| Compound | Symmetry | Case | Theory | Remark | Result | measured |
|---|---|---|---|---|---|---|
| ordered Sn$_{0.5}$Ge$_{0.25}$Si$_{0.25}$O$_2$ | Pmmm | - | MACE-MPA-0 (machine-learned potential) | - | bulk modulus 202 GPa | - |
| Eu2CdZn | P4/mmm | at 1 GPa | RPBE | doubtful | density of states within about 0.2 eV of the Fermi level 0.591 states/eV per atom; mean Fermi velocity 5.275 10⁵ m/s; spin polarisation near the Fermi level -1.25 % | - |
| calcio-olivine (dicalcium silicate) | - | - | DFT (PBEsol) | - | calculated band gap 4.23 eV | - |
| GaInNAs | Pmm2 | - | optB88-vdW | doubtful: it includes the strain energy of another functional's geometry | energy of formation -0.01 eV/atom | - |
| spinel copper thiochromite | - | pressurized to 1.5 GPa | r2SCAN meta-GGA | - | volume 16.7 Å³/atom | CuCr2S4 (Fd-3m) at ambient pressure: volume 16.91 Å³/atom (diffraction) |
| ordered AlSe$_{0.5}$S$_{0.5}$ | R3m | - | PBE+D3(BJ) | - | mean electron mass 0.47 m_e | - |
| Sn$_4$MgSeTe$_4$ | I4mm | - | DFT (PBE) | - | energy of formation -0.40 eV/atom | - |
| hexagonal molybdenum ditelluride | - | - | WC | - | calculated smallest direct gap 1.022 eV | smallest direct gap 1.06 eV (roughly, as the A exciton's energy, at an unstated temperature, by spectroscopic ellipsometry, on exfoliated multilayer flakes) |
| NbPO5 | Cc | - | r2SCAN meta-GGA | doubtful: the cell's symmetry or starting geometry may have kept it from a lower structure | calculated smallest direct gap 3.158 eV | - |
| NaLiCu2Se2 | Immm | -1% biaxial strain in the (001) plane | r2SCAN meta-GGA | - | calculated band gap 1.05 eV | - |
| NbTiSi4 | Amm2 | - | PET-OMat-S (machine-learned potential) | - | lowest optical phonon at the zone centre (negative if imaginary) 147.9 cm⁻¹ | - |
| BaCaZr2O6 | I-42m | on the lattice of SrCaZr2O6 | DFT (PBEsol) | - | mean electron mass 1.02 m_e | - |
| PbTi2SnO6 | P4/mmm | at 12 GPa | DFT (PBE) | without LO-TO splitting | top optical phonon 754 cm-1 | - |
| Al$_2$Cu$_4$Pt | R3m | +0.8% axial strain in the [0001] direction | PET-OMAD-S (machine-learned potential) | - | energy relative to the unstrained cell 0.464 meV/atom; uniaxial stress, positive in tension 1.401 GPa | - |
| In$_3$YN$_4$ | Cmmm | +1.5% (100) biaxial strain | DFT (PBE) | - | longest distance from N to its first shell of neighbours 2.443 Å; strain normal to the (100) plane -0.939 % | - |
| TiSnBa$_2$O$_6$ | P4/mmm | +1% (110) biaxial strain | rigid-ion Morse (force field) | - | energy relative to the unstrained cell 2.688 meV/atom; mean in-plane stress, positive in tension 3.154 GPa | - |
| tetragonal hafnia | - | - | PET-MAD-S 1.6 (machine-learned potential) | - | lowest optical phonon at the zone centre (negative if imaginary) 55.31 cm⁻¹ | - |
| ZnBeSeTe | P3m1 | - | HSE06 hybrid DFT | - | calculated band gap 2.02 eV | - |
| S (sulfur) | P3$_2$21 | - | r²SCAN+D3(BJ) | - | hole mass (harmonic mean over directions) 1.446 m_e | - |
| ordered MoS$_{0.5}$Se$_{1.5}$ | P3m1 | -1% (0001) biaxial strain | PBE+D3(BJ) | - | hole mass (harmonic mean over directions) 0.971 m_e; energy relative to the unstrained cell 2.849 meV/atom; mean in-plane stress, positive in tension -2.355 GPa | - |
| WS2 | - | sheet | DFT (PBEsol) | - | mean distance to the nearest neighbour 2.407 Å; height between the outermost atoms 3.480 Å; lattice constant a 3.151 Å; lattice constant b 5.661 Å; mean distance from the S site to its 3 nearest neighbours 2.432 Å | - |
| Al$_2$In$_4$AsSb$_5$ | P3m1 | - | SevenNet-0 (machine-learned potential) | - | elastic constant C44 12.88 GPa; Poisson's ratio (Hill average) 0.359; Vickers hardness (empirical estimate) 1.949 GPa; longitudinal speed of sound in a polycrystal 3.426 km/s; transverse speed of sound in a polycrystal 1.606 km/s; elastic Debye temperature 167.6 K | - |
| SnS$_2$ (tin disulfide) | Imma | - | PBEsol+D3(BJ) | doubtful: it includes the strain energy of another functional's geometry | energy relative to the I4/m structure 48.03 meV/atom | - |
| cubic spinel germanium nitride | - | - | PET-MAD-S 1.6+D3(BJ) (machine-learned potential) | - | Vickers hardness (empirical estimate) 26.18 GPa; longitudinal speed of sound in a polycrystal 8.430 km/s; transverse speed of sound in a polycrystal 5.107 km/s; elastic Debye temperature 785.9 K | nanoindentation hardness 31 GPa (polycrystal, nanoindentation) |
| NiCo$_2$RuSi$_8$ | Cmmm | +1% (001) biaxial strain | DFT (PBEsol) | - | longest distance from Co to its first shell of neighbours 2.344 Å; strain normal to the (001) plane -1.092 % | - |
| MnAs$_2$FeO$_6$ | R3 | with the lattice vectors of MnSb$_2$FeO$_6$ | DFT (PBE) | - | density of states within about 0.2 eV of the Fermi level 0.225 states/eV per atom; spin polarisation near the Fermi level -100 %; largest spin moment on one atom 3.767 μB | - |
| ordered Mg$_{0.5}$Zn$_{0.5}$SnO$_3$ | R3 | -2% (0001) biaxial strain | DFT (PBEsol) | - | volume 11.1 Å³/atom | - |
| VNbN$_2$ | Pmm2 | +1.6% (001) biaxial strain | DFT (PBE) | - | density of states within about 0.2 eV of the Fermi level 0.128 states/eV per atom; energy relative to the unstrained cell 10.80 meV/atom; mean in-plane stress, positive in tension 10.71 GPa | - |
| Re$_7$Ta$_3$ | P3m1 | pressurized to 4 GPa | DFT (PBEsol) | - | lattice constant a 2.763 Å; lattice constant c 23.24 Å; density 19.96 g/cm³; mean distance to the nearest neighbour 2.703 Å; shortest distance from Re to its first shell of neighbours 2.656 Å; longest distance from Re to its first shell of neighbours 2.916 Å | - |
| ScAuSe$_2$ | P3m1 | - | DFT (PBEsol) | doubtful | volume 24.6 Å³/atom | - |
| KScTi2O6 | Amm2 | at 10 GPa | r2SCAN meta-GGA | - | mean electron mass 1.43 m_e | - |
| Si$_2$GeO$_6$ | C222 | +2% (010) biaxial strain | DFT-LDA | - | volume 14.7 Å³/atom | - |